DFT results

Formula	Space group	System	Theory	Remark	Result	expt.
tetragonal InLa6Mg	P4/mmm	-	PET-OMAD-S (machine-learned potential)	-	elastic tensor component C44 13.60 GPa	-
trigonal Si5Sn	P3m1	-	GFN1-xTB (tight binding)	-	elastic tensor component C44 30.03 GPa	-
Hf2Si3C5	P3m1	-	PET-OMAD-S+D3(BJ) (machine-learned potential)	-	elastic tensor component C44 8.47 GPa; ν_VRH 0.379	-
tetragonal zirconium dioxide	P4_2/nmc	-	PET-OMat-S (machine-learned potential)	-	elastic tensor component C44 18.53 GPa; ν_VRH 0.345; speed of sound (longitudinal, polycrystalline) 6.465 km/s; aggregate shear-wave velocity VS 3.145 km/s; θD from elastic constants 465.3 K	Poisson's ratio = 0.31 (tetragonal, TZP ceramic); ZrO2 (phase not stated): longitudinal speed of sound = 7020 m/s, or 7.02 km/s (ceramic, sample density 5.70 g/cm3), transverse speed of sound = 3660 m/s (ceramic, sample density 5.70 g/cm3)
hexagonal Pb2W	P6_222	-	PET-OMAD-S (machine-learned potential)	-	elastic tensor component C44 37.00 GPa; ν_VRH 0.343; speed of sound (longitudinal, polycrystalline) 3.271 km/s; aggregate shear-wave velocity VS 1.600 km/s; θD from elastic constants 191.7 K	-
tetragonal CrHf5N6	P4/mmm	-	MACE-MPA-0 (machine-learned potential)	-	elastic tensor component C44 85.01 GPa; ν_VRH 0.317; speed of sound (longitudinal, polycrystalline) 5.765 km/s; aggregate shear-wave velocity VS 2.982 km/s; θD from elastic constants 443.0 K	-
trigonal S3SnZn2	P-3m1	-	PET-OMat-S (machine-learned potential)	-	elastic tensor component C44 29.40 GPa; ν_VRH 0.319; speed of sound (longitudinal, polycrystalline) 4.612 km/s; aggregate shear-wave velocity VS 2.378 km/s; θD from elastic constants 296.1 K	-
tetragonal MoO6Te	P4/mmm	-	PET-OMAD-S (machine-learned potential)	-	elastic tensor component C44 58.64 GPa	-
tetragonal Cu2Si4TaY	P4mm	-	MACE-MPA-0 (machine-learned potential)	-	elastic tensor component C44 90.46 GPa	-
Cd5SSe4	I-4m2	-	PET-OMAD-S (machine-learned potential)	-	elastic tensor component C44 21.73 GPa; ν_VRH 0.371; speed of sound (longitudinal, polycrystalline) 3.634 km/s; aggregate shear-wave velocity VS 1.648 km/s; θD from elastic constants 183.4 K	-
trigonal Al2CoPt	P3m1	-	EAM (force field)	doubtful: it relaxed to a cell whose proportions differ from the given one's by over 8%	elastic tensor component C44 37.86 GPa	-
tetragonal platinum dialuminide	I4/mcm	-	PET-OMat-S (machine-learned potential)	-	elastic tensor component C44 21.86 GPa; ν_VRH 0.394; speed of sound (longitudinal, polycrystalline) 4.629 km/s; aggregate shear-wave velocity VS 1.935 km/s; θD from elastic constants 256.5 K	-
rhombohedral AlN5Sc4	R-3m	-	PET-MAD-S 1.6 (machine-learned potential)	-	elastic tensor component C44 159.4 GPa; ν_VRH 0.191; speed of sound (longitudinal, polycrystalline) 9.964 km/s; aggregate shear-wave velocity VS 6.160 km/s; θD from elastic constants 919.4 K	-
trigonal lithium indium telluride	P3m1	-	PBEsol	doubtful	elastic tensor component C44 5.79 GPa; ν_VRH 0.358; speed of sound (longitudinal, polycrystalline) 2.663 km/s; aggregate shear-wave velocity VS 1.253 km/s; θD from elastic constants 132.3 K	-
B2 YAu	Pm-3m	-	AM05	-	elastic tensor component C44 44.80 GPa; ν_VRH 0.327; speed of sound (longitudinal, polycrystalline) 3.854 km/s; aggregate shear-wave velocity VS 1.954 km/s; θD from elastic constants 231.7 K	-
tetragonal P3TaZr2	I4/mmm	-	PET-OMat-S (machine-learned potential)	-	elastic tensor component C44 42.71 GPa; ν_VRH 0.294; speed of sound (longitudinal, polycrystalline) 5.810 km/s; aggregate shear-wave velocity VS 3.137 km/s; θD from elastic constants 400.3 K	-
tetragonal Fe2NiRu2	I4mm	-	PET-OMat-S (machine-learned potential)	-	elastic tensor component C44 73.96 GPa	-
hexagonal chromium disilicide	-	-	MACE-MPA-0 (machine-learned potential)	-	elastic tensor component C44 144.7 GPa; ν_VRH 0.225; speed of sound (longitudinal, polycrystalline) 8.809 km/s; aggregate shear-wave velocity VS 5.249 km/s; θD from elastic constants 757.8 K	C44 = 149.1 GPa (single crystal), Poisson's ratio = 0.18, Debye temperature = 793 K (single crystal, from elastic constants, from the single-crystal elastic constants of Nakamura)
tetragonal CoNi9Pt2	P4/mmm	-	EAM (force field)	-	elastic tensor component C44 109.2 GPa	-
trigonal Se2Sn3Te	P-3m1	-	PBE	-	elastic tensor component C44 42.82 GPa; ν_VRH 0.244; speed of sound (longitudinal, polycrystalline) 3.709 km/s; aggregate shear-wave velocity VS 2.157 km/s; θD from elastic constants 230.7 K	-
rhombohedral AlAsInSb	R3m	keeping the InGaAsSb lattice	PBE	doubtful	elastic tensor component C44 22.40 GPa; ν_VRH 0.277; speed of sound (longitudinal, polycrystalline) 4.188 km/s; aggregate shear-wave velocity VS 2.326 km/s; θD from elastic constants 248.7 K	-
tetragonal N8Sc7Y	P4/mmm	-	PET-OMat-S (machine-learned potential)	-	elastic tensor component C44 152.1 GPa	-
wurtzite BP	P63mc	-	GFN1-xTB (tight binding)	-	elastic tensor component C44 114.1 GPa	-
Ga2PAs	P-4m2	-	GFN1-xTB (tight binding)	-	elastic tensor component C44 41.54 GPa; ν_VRH 0.274; HV (empirical estimate) 5.040 GPa; speed of sound (longitudinal, polycrystalline) 4.945 km/s; aggregate shear-wave velocity VS 2.758 km/s; θD from elastic constants 320.5 K	-